Simulation summary

HISS predicts that the (10-10) trigonal Ca₂Au₆Sb surface (P-3m1, #164) (film thickness 22.0 Å) (remark: doubtful: it includes the strain energy of another functional's geometry) has a specific surface energy of 0.8 J/m². r2SCAN predicts that Sn-site Lu in alpha-PbO2-type SnO₂ (on 1 of 8 sublattice sites) has a calculated max. energy gap near E_F of 2.236 eV and a calculated energy gap between occupied and unoccupied states of 0.000 eV. In the lab, SnO2 (Pbcn) shows a band gap of 3.74 eV (film, optical transmission). r2SCAN+rVV10 predicts that cubic ZrRhAs (F-43m, #216) has an average electron effective mass of 0.36 m_e. HSE06+BSE gives Zr2HfSiO8 (I-4) a binding energy E_b of the lowest-energy direct exciton of 0.798 eV and a refractive index n at 589 nm with electron-hole interaction of 2.200. AM05 predicts that the (010) surface of Pb6S5Te (C2/m) (12.8 Å film) has a conduction band minimum below the vacuum level of 3.2 eV. PBEsol gives monoclinic ordered LaP₀.₈Sb₀.₂ (C2/m, #12) a density of states within about 0.4 eV of the Fermi energy of 0.220 states/eV per atom. r2SCAN gives the neutral As vacancy (7-fold site) in triclinic HfZrTiPdNi₃As₄ (P1, #1) (pure-element reservoirs, 33-atom supercell) a formation energy E_f of 3.9 eV. HISS gives a thin film exposing the (111) face of CeO₂ (about 9 Å thick, with sulfur in place of the outermost oxygen) a calculated direct gap E_g,dir of 2.689 eV. r2SCAN predicts that In-site Cd in tetragonal Yb₂Pd₂In (P4/mbm, #127) (on 1 of 6 sublattice sites) has an energy of substitution of 0.4 eV. PBEsol predicts that a neutral Os vacancy in NbOsSb (F-43m) (24-atom cell) (remark: doubtful) has a calculated max. energy gap near E_F of 0.277 eV. SevenNet-l3i5 (machine-learned potential) predicts that orthorhombic ordered CsMgZn₃As₂.₅P₀.₅ (Fmm2, #42) has an E_f of -0.4 eV/atom. r2SCAN predicts that neutral antisite Pd on the Pt sublattice in tetragonal Ba₄PtPd₂ (I-42d, #122) (periodic cell with 28 atoms) has an average outward displacement of the defect's nearest neighbors of 0.029 Å and a maximum change in position of a host atom of 0.031 Å.